Crystal; Symmetry; System; Method; Theoretical E_gap [eV]; experiment
Sn2S3Se; P3m1; -; optB88-vdW; 0.61; -
WMoTe4; P-6m2; +1.5% biaxial strain in the (0001) plane; DFT (PBEsol); 0.68; -
WTiCAl; R3m; -; r2SCAN meta-GGA; 0.00; -
Pt3Cs2S2Se2; No. 42; -; GW (G0W0 from PBE); 2.34; -
ZrSi5C2Ge4; Cm; -; DFT (PBE); 0.00; -
cubic perovskite yttrium monoaluminate; -; -; DFT-LDA; 2.80; -
zirconium titanate; No. 119; -; GW (G0W0 from PBE); 3.75; ZrTiO4 (alloy, Pbcn): band gap 3.65 eV (diffuse reflectance at room temperature)
MoWC2; No. 166; at the lattice parameters of TaMoC2; DFT (PBE); 0.00; unstrained MoWC2 (hexagonal, P-6m2): band gap 0 eV (a metal, no gap)
ZnTiO2Cl2; Pmm2; -; GW (G0W0 from PBE); 4.48; -
InSbSeTe2; -; sheet, +3% in-plane biaxial strain; HSE06@PBE; 0.89; -
Cd3SeTe2; I-4m2; -; B3LYP; 1.68; -
Au5Rb; No. 191; sheared by +1.8% between the [1-100] and [11-20] axes; vdW-DF-cx; 0.00; -
Zn3HgO4; No. 156; -; SCAN; 0.00; -
GeFCl; No. 129; -; GLLB-SC; 4.26; -
Hg4GeS6; No. 9; -; DFT (PBE); 0.35; -
hexagonal molybdenum(IV) telluride; -; -; HSE06@PBE; 1.09; band gap 0.88 eV (2H, 300 K, infrared measurement at ambient conditions)
wurtzite InAs; P63mc; -1% biaxial strain in the (0001) plane; HSE06 hybrid DFT; 0.53; InAs (wurtzite, P63mc): band gap 0.44 eV (nanostructure, 300 K, polarized photocurrent spectroscopy)
AlIn2P2As; No. 156; -; HSE06@PBE; 1.37; -
TiSi2O6; No. 21; -; r2SCAN meta-GGA; 4.68; -
zinc-blende SiGe; -; -; HSE06 hybrid DFT; 1.19; Si0.5Ge0.5 (alloy, amorphous): optical gap 1.43 eV (film, hydrogenated a-Si,Ge:H, about 50 at.% Ge, magnetron sputtered, Tauc plot)
CaTiO3; P4mm; -; PBE0; 4.49; CaTiO3 (Pnma): band gap 3.6 eV (approximate)
Ir3Gd; No. 166; -; SCAN; 0.00; -
PdSeS; No. 29; +1.5% equibiaxial strain in (001); rVV10; 0.00; unstrained PdSeS (PdS2 type): band gap 0.65 eV
Ag3LiO2; No. 166; -; HSE06 hybrid DFT; 1.89; -